Simulation summary

Q: What does DFT-r2SCAN give for Pt₃CsO₆ (No. 63)?
A: The volume is 17.8 A^3/atom.

Q: What does r2SCAN+D4 give for ScGeSe₃ (No. 36)?
A: The volume is 24.1 A^3/atom.

Task: estimate the r2SCAN+rVV10 result for TaLiO₂ (No. 194).
Answer: volume 9.4 A^3/atom

Q: What does DFT-r2SCAN give for PbPt (No. 194)?
A: The volume is 22.3 A^3/atom.
Measurements on PbPt (P63/mmc) find a volume of 21.49 Å³/atom (diffraction).

Task: estimate the DFT-r2SCAN result for BiPb₃Cd₂ (No. 141).
Answer: volume 28.8 A^3/atom

Q: What does DFT-r2SCAN give for SrGeN₂ (No. 14)?
A: The volume is 15.2 A^3/atom.

Q: What does DFT-r2SCAN give for Nb₂HfC₂ (No. 71)?
A: The volume is 13.9 A^3/atom.

Q: What does DFT-r2SCAN give for Sn₄Au₄Th₃ (No. 121)?
A: The volume is 28.7 A^3/atom.

Q: What does DFT-r2SCAN give for Ti₃Ba₂O₈ (No. 12)?
A: The volume is 14.4 A^3/atom.

Task: estimate the DFT-r2SCAN result for tetradymite-type Sb2Te2Se (R-3m).
Answer: volume 32.4 A^3/atom
When it is measured, the volume is 30.32 Å³/atom (302 K, diffraction).

Task: estimate the DFT-HSE06 result for GaBe₂CuTe₄ (No. 82).
Answer: volume 24.8 A^3/atom

Task: estimate the r2SCAN+rVV10 result for BiCaN (No. 49).
Answer: volume 20.8 A^3/atom

Task: estimate the DFT (LDA) result for KNaCaY2ZrSb2SeCl2 (P4/nmm).
Answer: volume 25.4 A^3/atom

Q: What does DFT-r2SCAN give for Ru₃ErSi₂ (No. 74)?
A: The volume is 15.7 A^3/atom.

Q: What does DFT-r2SCAN give for Ti2Co2SnTe (I-42d)?
A: The volume is 16.8 A^3/atom.

Task: estimate the DFT-r2SCAN result for half-Heusler YPdSb (F-43m).
Answer: volume 23.7 A^3/atom

Q: What does DFT-r2SCAN give for Pt₁₂TaTm₃ (No. 123)?
A: The volume is 16.4 A^3/atom.

Task: estimate the DFT-r2SCAN result for Au₂Ca₃Ba₃Si (No. 189).
Answer: volume 33.5 A^3/atom

Q: What does r2SCAN+rVV10 give for potassium graphite (KC₈)?
A: The volume is 12.4 A^3/atom.

Task: estimate the r2SCAN+rVV10 result for Zr₅PbB₈Bi (No. 156).
Answer: volume 13.8 A^3/atom

Q: What does DFT-r2SCAN give for Ta₂Zn₂LiF₁₅ (No. 13)?
A: The volume is 13.4 A^3/atom.

Task: estimate the DFT-r2SCAN result for Ta₂MgC₃ (No. 12).
Answer: volume 11.2 A^3/atom

Task: estimate the r2SCAN+rVV10 result for Sn₂₀Cu₁₉I (No. 164).
Answer: volume 19.2 A^3/atom

Task: estimate the DFT-r2SCAN result for Os₂Re₃Ta₄Lu (No. 166).
Answer: volume 16.5 A^3/atom

Task: estimate the r2SCAN+rVV10 result for Cu₃PS₄ (No. 121).
Answer: volume 16.9 A^3/atom
Experimentally, Cu3PS4 (Pmn21) has a volume of 17.52 Å³/atom (diffraction).

Task: estimate the r2SCAN+rVV10 result for Sn3GeSe4 (Pm).
Answer: volume 26.4 A^3/atom

Task: estimate the r2SCAN+rVV10 result for LiSbTe₂ (No. 164).
Answer: volume 28.2 A^3/atom

Task: estimate the DFT-r2SCAN result for Zr₅As₄ (No. 193).
Answer: volume 18.9 A^3/atom

Q: What does r2SCAN+U give for VNi₁₅Si₈O₃₂ (No. 8)?
A: The volume is 10.2 A^3/atom.

Task: estimate the DFT-r2SCAN result for NiSr₂O₄ (No. 139).
Answer: volume 12.7 A^3/atom

Task: estimate the r2SCAN+rVV10 result for Ni₁₄Y₂₁CsSi₁₄Cl₁₄ (No. 147).
Answer: volume 24.3 A^3/atom

Q: What does r2SCAN+rVV10 give for Sn₆HgPbCa₂₀As₆Se₁₈ (No. 162)?
A: The volume is 26.7 A^3/atom.